First-principles data

| formula | symmetry | system | theory | remark | result | observed |
|---|---|---|---|---|---|---|
| 4H-SiC | No. 186 | temp. 600 K | r²SCAN | - | a-axis lattice thermal conductivity 160 W m-1 K-1; phonon thermal conductivity along b 160 W m-1 K-1; κ<sub>L</sub>,c 120 W m-1 K-1 | - |
| ZnBeTe<sub>2</sub> | No. 26 | temp. 300 K | r2SCAN+rVV10 | - | a-axis lattice thermal conductivity 19 W m-1 K-1; phonon thermal conductivity along b 16 W m-1 K-1; κ<sub>L</sub>,c 15 W m-1 K-1 | - |
| PtS<sub>2</sub> | No. 186 | temp. 300 K | r2SCAN+rVV10 | - | phononic part of the thermal conductivity 96 W m-1 K-1; isotope-pure lattice thermal conductivity (LTC) 99 W m-1 K-1; lattice thermal conductivity at a grain size of 100 nm 28 W m-1 K-1; thermal diffusivity of the lattice 51 mm²/s; volumetric heat capacity at constant volume 1.88 MJ/(m³ K); C<sub>v</sub>-weighted anharmonic phonon linewidth as % of frequency 0.23 | PtS2 (P-3m1): thermal conductivity = 85.6 W/(m K) (film, 4 nm, in the basal plane, 295 K, optothermal Raman) |
| GeS<sub>2</sub> | No. 122 | temp. 600 K | r²SCAN | - | phononic part of the thermal conductivity 3.3 W m-1 K-1; isotope-pure lattice thermal conductivity (LTC) 3.4 W m-1 K-1; lattice thermal conductivity at a grain size of 100 nm 2.5 W m-1 K-1; thermal diffusivity of the lattice 2.0 mm²/s; volumetric heat capacity at constant volume 1.65 MJ/(m³ K); C<sub>v</sub>-weighted anharmonic phonon linewidth as % of frequency 1.7 | - |
| GdSF | No. 129 | temp. 300 K | r²SCAN | - | a-axis lattice thermal conductivity 5.5 W m-1 K-1; phonon thermal conductivity along b 5.5 W m-1 K-1; κ<sub>L</sub>,c 4.3 W m-1 K-1 | - |
| Ba<sub>3</sub>VS<sub>5</sub> | No. 62 | temp. 300 K | r2SCAN+rVV10 | - | a-axis lattice thermal conductivity 0.86 W m-1 K-1; phonon thermal conductivity along b 0.93 W m-1 K-1; κ<sub>L</sub>,c 0.98 W m-1 K-1 | - |
| MgGaCrS<sub>4</sub> | No. 74 | temp. 600 K | r²SCAN | - | a-axis lattice thermal conductivity 3.2 W m-1 K-1; phonon thermal conductivity along b 3.7 W m-1 K-1; κ<sub>L</sub>,c 3.3 W m-1 K-1 | - |
| KAuO2 | Pmmm | at 600 K | r²SCAN | - | phononic part of the thermal conductivity 4.9 W m-1 K-1; isotope-pure lattice thermal conductivity (LTC) 4.9 W m-1 K-1; lattice thermal conductivity at a grain size of 100 nm 4.4 W m-1 K-1; thermal diffusivity of the lattice 2.0 mm²/s; volumetric heat capacity at constant volume 2.47 MJ/(m³ K); C<sub>v</sub>-weighted anharmonic phonon linewidth as % of frequency 5.2 | - |
| Ba<sub>2</sub>Sr<sub>2</sub>Fe<sub>4</sub>O<sub>11</sub> | No. 65 | temp. 300 K | r2SCAN+U | metallic, and in good metals electrons carry most of the heat; the lattice part leaves out scattering by electrons, so may be too high | a-axis lattice thermal conductivity 3.3 W m-1 K-1; phonon thermal conductivity along b 3.3 W m-1 K-1; κ<sub>L</sub>,c 4.7 W m-1 K-1 | - |
| Sr<sub>2</sub>BN<sub>2</sub>F | No. 62 | temp. 600 K | r²SCAN | - | a-axis lattice thermal conductivity 1.4 W m-1 K-1; phonon thermal conductivity along b 2.0 W m-1 K-1; κ<sub>L</sub>,c 1.1 W m-1 K-1 | - |
| PtP<sub>2</sub>O<sub>6</sub> | No. 53 | temp. 300 K | r²SCAN | - | phononic part of the thermal conductivity 19 W m-1 K-1; isotope-pure lattice thermal conductivity (LTC) 19 W m-1 K-1; lattice thermal conductivity at a grain size of 100 nm 10 W m-1 K-1; thermal diffusivity of the lattice 10 mm²/s; volumetric heat capacity at constant volume 1.88 MJ/(m³ K); C<sub>v</sub>-weighted anharmonic phonon linewidth as % of frequency 0.92 | - |
| SrZn2WN4 | I-42m | at 600 K | r²SCAN | - | phononic part of the thermal conductivity 3.5 W m-1 K-1; isotope-pure lattice thermal conductivity (LTC) 3.5 W m-1 K-1; lattice thermal conductivity at a grain size of 100 nm 2.8 W m-1 K-1; thermal diffusivity of the lattice 1.2 mm²/s; volumetric heat capacity at constant volume 2.83 MJ/(m³ K); C<sub>v</sub>-weighted anharmonic phonon linewidth as % of frequency 6.0 | - |
| MnSc<sub>2</sub>ZrS<sub>6</sub> | No. 146 | temp. 300 K | r²SCAN | - | phononic part of the thermal conductivity 2.8 W m-1 K-1; isotope-pure lattice thermal conductivity (LTC) 2.8 W m-1 K-1; lattice thermal conductivity at a grain size of 100 nm 2.0 W m-1 K-1; thermal diffusivity of the lattice 1.5 mm²/s; volumetric heat capacity at constant volume 1.80 MJ/(m³ K); C<sub>v</sub>-weighted anharmonic phonon linewidth as % of frequency 2.8 | - |
| Cs<sub>2</sub>PtF<sub>6</sub> | No. 164 | temp. 300 K | r²SCAN | - | a-axis lattice thermal conductivity 0.96 W m-1 K-1; phonon thermal conductivity along b 0.96 W m-1 K-1; κ<sub>L</sub>,c 0.69 W m-1 K-1 | - |
| SrCrAsO6 | P312 | at 600 K | r2SCAN+U | - | a-axis lattice thermal conductivity 3.0 W m-1 K-1; phonon thermal conductivity along b 3.0 W m-1 K-1; κ<sub>L</sub>,c 1.8 W m-1 K-1 | - |
| Pr(SO<sub>4</sub>)(OH) | No. 14 | temp. 300 K | r²SCAN | - | a-axis lattice thermal conductivity 2.7 W m-1 K-1; phonon thermal conductivity along b 2.0 W m-1 K-1; κ<sub>L</sub>,c 2.2 W m-1 K-1 | - |
| LiSrBi | No. 62 | temp. 300 K | r2SCAN+rVV10 | - | a-axis lattice thermal conductivity 2.7 W m-1 K-1; phonon thermal conductivity along b 3.3 W m-1 K-1; κ<sub>L</sub>,c 2.0 W m-1 K-1 | - |
| La<sub>4</sub>CuO<sub>7</sub> | No. 12 | temp. 300 K | r²SCAN | - | a-axis lattice thermal conductivity 4.3 W m-1 K-1; phonon thermal conductivity along b 4.5 W m-1 K-1; κ<sub>L</sub>,c 3.5 W m-1 K-1 | - |
| CaAlSiH | No. 156 | temp. 300 K | r²SCAN | - | a-axis lattice thermal conductivity 9.3 W m-1 K-1; phonon thermal conductivity along b 9.3 W m-1 K-1; κ<sub>L</sub>,c 6.6 W m-1 K-1 | - |
| AuGeP | No. 5 | temp. 600 K | r²SCAN | - | phononic part of the thermal conductivity 12 W m-1 K-1; isotope-pure lattice thermal conductivity (LTC) 12 W m-1 K-1; lattice thermal conductivity at a grain size of 100 nm 5.8 W m-1 K-1; thermal diffusivity of the lattice 5.8 mm²/s; volumetric heat capacity at constant volume 2.01 MJ/(m³ K); C<sub>v</sub>-weighted anharmonic phonon linewidth as % of frequency 1.5 | - |
| Gd<sub>5</sub>Ru<sub>2</sub>O<sub>12</sub> | No. 12 | temp. 600 K | r²SCAN | - | a-axis lattice thermal conductivity 4.4 W m-1 K-1; phonon thermal conductivity along b 5.8 W m-1 K-1; κ<sub>L</sub>,c 3.9 W m-1 K-1 | - |
| MgGa<sub>2</sub>Te<sub>4</sub> | No. 111 | temp. 600 K | r2SCAN+rVV10 | - | a-axis lattice thermal conductivity 3.1 W m-1 K-1; phonon thermal conductivity along b 3.1 W m-1 K-1; κ<sub>L</sub>,c 1.6 W m-1 K-1 | - |
| Zn<sub>2</sub>Mo<sub>3</sub>O<sub>8</sub> | No. 186 | temp. 300 K | r2SCAN+U | - | phononic part of the thermal conductivity 10 W m-1 K-1; isotope-pure lattice thermal conductivity (LTC) 10 W m-1 K-1; lattice thermal conductivity at a grain size of 100 nm 5.5 W m-1 K-1; thermal diffusivity of the lattice 3.6 mm²/s; volumetric heat capacity at constant volume 2.79 MJ/(m³ K); C<sub>v</sub>-weighted anharmonic phonon linewidth as % of frequency 1.3 | - |
| Zr3Pd4Bi2Sb2 | I-42m | at 300 K | r²SCAN | - | a-axis lattice thermal conductivity 6.4 W m-1 K-1; phonon thermal conductivity along b 6.4 W m-1 K-1; κ<sub>L</sub>,c 6.1 W m-1 K-1 | - |